| crystal | symmetry | case | functional | remark | result | measured |
|---|---|---|---|---|---|---|
| NdScSi | I4/mmm | - | PBEsol | - | largest local magnetic moment (spin contribution) 3.198 μ_B | - |
| CuF3 | C2/m | - | LDA+U | - | largest local magnetic moment (spin contribution) 1.080 μ_B | - |
| CsErS₂ | R3̄m | (0001) in-plane biaxial strain of +2.4%, no out-of-plane cell relaxation | PBEsol+SOC | - | largest local magnetic moment (spin contribution) 2.591 μ_B; magnitude of the largest atomic orbital magnetic moment 3.983 μ_B | - |
| Cd₂MnS₃ | P6₃mc | (112̄0) in-plane biaxial strain of +3%, no out-of-plane cell relaxation | HSE06 | not the ground state | largest local magnetic moment (spin contribution) 4.583 μ_B; total energy per atom referenced to zero strain 17.39 meV/atom; mean in-plane stress σ∥ (positive = tensile) 3.570 GPa | - |
| GdOCl | P4/nmm | - | r2SCAN | - | largest local magnetic moment (spin contribution) 6.855 μ_B | - |
| Cu2MnSiS3Te | Cm | - | r2SCAN+rVV10 | not the ground state | largest local magnetic moment (spin contribution) 4.317 μ_B | - |
| VPb₂Br₆ | C2/m | - | LDA | - | largest local magnetic moment (spin contribution) 2.522 μ_B | - |
| Cs₄IrO₄ | C2/m | - | HSE06 | - | largest local magnetic moment (spin contribution) 1.430 μ_B | - |
| CoTiO3 | R-3 | - | HSE06 | - | largest local magnetic moment (spin contribution) 2.707 μ_B | ordered moment 3.08 μB (for Co, at 1.5 K, by neutron diffraction, on a powder) |
| NiGa₂S₄ | C2/m | - | LDA | - | largest local magnetic moment (spin contribution) 0.917 μ_B | - |
| CoSnCl5F | P1 | at 0.5 GPa | HISS | - | largest local magnetic moment (spin contribution) 2.713 μ_B | - |
| BaSrCrTaO₆ | F4̄3m | - | mBJ | not the ground state | largest local magnetic moment (spin contribution) 2.698 μ_B | - |
| NiC₂N₂SeS | Cm | +3% uniaxial deformation along [010], cell otherwise fixed | HISS | - | largest local magnetic moment (spin contribution) 1.632 μ_B | - |
| BaVZnF6 | P312 | - | ωB97X | - | largest local magnetic moment (spin contribution) 2.694 μ_B | - |
| NaMoAl2F6 | Fm-3m | - | optB86b-vdW | - | largest local magnetic moment (spin contribution) 2.563 μ_B | - |
| Cs2KMoBr6 | Fm-3m | - | PBEsol | - | largest local magnetic moment (spin contribution) 2.234 μ_B | - |